DFT results

- beta-MoMgO$_{4}$, gap: own, wavelength: 589, thickness: 500: r2SCAN computed absorption onset relative to the band gap 0.17 eV, computed Kane energy at the minimum direct band gap 0.00 eV, optical constant n at 589 nm 2.10, birefringence Δn at 589 nm 0.047 [experiment: refractive index = 1.82 (powder, at 589 nm, least principal value, grain immersion in white light)]
- ordered CuIn$_{0.5}$Al$_{0.5}$O$_{2}$ (P-3m1): HSE06 computed smallest direct band-gap energy E$_{g}$,dir 3.38 eV, computed band gap with SOC 2.11 eV
- CdAg$_{3}$I$_{3}$ (C2/m): HSE06, with r2SCAN's spin-orbit correction computed photodiode E$_{g}$ 1.06 eV
- Sn2CdBeP4 (I-4): HSE06 highest principal lattice thermal conductivity at 300 K from the Peierls–Boltzmann equation with the HSE06 hybrid functional 20.55 W m-1 K-1